rhombohedral PbSi₉ (11-20) [R3m], 7.9-Å-thick slab; DFT-LDA; work function 4.75 eV
WSnS3Se, sheet; HSE (remark: doubtful: this k-mesh is coarse for a metal); work function 5.96 eV
ordered W₀.₅Mo₀.₅, (001) surface slab, ≈10-Å-thick layer, film plane {211} in the underlying cubic frame, outermost W exchanged for V; r²SCAN; work function 3.91 eV
CrMn2O6, sheet; GGA-PBEsol; work function 7.32 eV
3R-NbS2 [R3m], sheet, 1 layer; MS2; work function 6.17 eV
trigonal Ta₂HfC₃ (10-10) [P-3m1], 5.5-Å-thick slab; r²SCAN; work function 4.61 eV
monoclinic cobalt monogermanide (100) [C2/m], 16.9-Å-thick slab; r²SCAN; work function 4.53 eV
Pt2Si [P-62m], (10-10) surface, 5.6 Å film; vdW-DF2; work function 5.24 eV [measured: Pt2Si (I4/mmm): work function = 5.17 eV (photoemission in ultrahigh vacuum)]
Co2AgCu4 [C2/m], (100) surface, 5.3 Å film; GGA-PBE; work function 4.65 eV
PtCu4 [R-3m], (10-11) surface, 6.8 Å film; revPBE; work function 4.51 eV
CoPd [R-3m], (10-10) surface, 6.2 Å film; r2SCAN+rVV10; work function 4.81 eV
rhombohedral NiPd (11-20) [R-3m], 6.6-Å-thick slab; GGA-PBE; work function 4.52 eV
tetragonal Ga₂NiPt (110) [P4/mmm], 8.5-Å-thick slab; DFT-LDA; work function 4.94 eV
hexagonal NbTa₅N₆ (10-10) [P-62m], 9.0-Å-thick slab; r²SCAN; work function 4.69 eV
orthorhombic AuCoFe₂ (110) [Pmmm], 4.3-Å-thick slab; GGA-PBE; work function 4.73 eV
tetragonal sodium iron arsenide (NaFeAs) [P4/nmm], (100) surface, 5.8-Å-thick slab; DFT-LDA (remark: doubtful); work function 3.39 eV [measured: NaFeAs (P4/nmm): work function = 2.45 eV (on the (001) face, by laser photoemission, on a cleaved crystal)]
Ti3WCN [Imm2], (010) surface, 8.6 Å film; GGA-PBE; work function 3.71 eV
tetragonal Cu₂Ni₂Co (110) [I4/mmm], 7.0-Å-thick slab; GGA-PBEsol; work function 4.83 eV
monoclinic ordered Ga₀.₂₅Al₀.₇₅ (100) [P2₁/m], 13.3-Å-thick slab; GGA-PBEsol; work function 4.08 eV
trigonal AlInScN₃ (11-20) [P3m1], 4.7-Å-thick slab; GGA-PBEsol; work function 4.39 eV
trigonal WTaC (11-20) [P3m1], 6.1-Å-thick slab; GGA-PBEsol; work function 4.08 eV
trigonal WSiC₂ (11-20) [P3m1], 9.3-Å-thick slab; GGA-PBE; work function 4.53 eV
tetragonal CuTi₂ (001) [I4/mmm], 5.3-Å-thick slab; r²SCAN; work function 3.93 eV
orthorhombic InPd₂Sb (100) [Pmn2₁], 5.9-Å-thick slab; GGA-PBEsol; work function 4.56 eV
rock salt zirconium nitride (001), 4.6-Å-thick slab; GGA-PBEsol; work function 2.68 eV [measured: ZrN (Fm-3m): work function = 3.9 eV]
monoclinic WNbS₄ [Pm], ultrathin sheet, 4L; DFT-LDA; work function 6.28 eV
orthorhombic silver metagermanate (Ag₂GeO₃) [Pmmn], (100) surface, 4.6-Å-thick slab; GGA-PBE; work function 5.20 eV
orthorhombic vanadium-gallium (V₃Ga) [Cmmm], (010) surface, 6.2-Å-thick slab; GGA-PBE; work function 4.53 eV
ZrMoS4 [Cm], sheet, 1 layer; GGA-PBE; work function 6.05 eV
WGeSi [I4mm], (100) surface, 4.9 Å film; GGA-PBEsol; work function 4.87 eV
hexagonal tungsten mononitride (WN) [P6₃mc], (10-10) surface, 7.5-Å-thick slab; r²SCAN; work function 4.33 eV [measured: WN (phase not stated): work function = 5 eV]
orthorhombic aluminum antimonide (AlSb) [Cmcm], (110) surface, 8.4-Å-thick slab; GGA-PBEsol; work function 4.86 eV [measured: AlSb (F-43m): work function = 4.86 eV ((110) face)]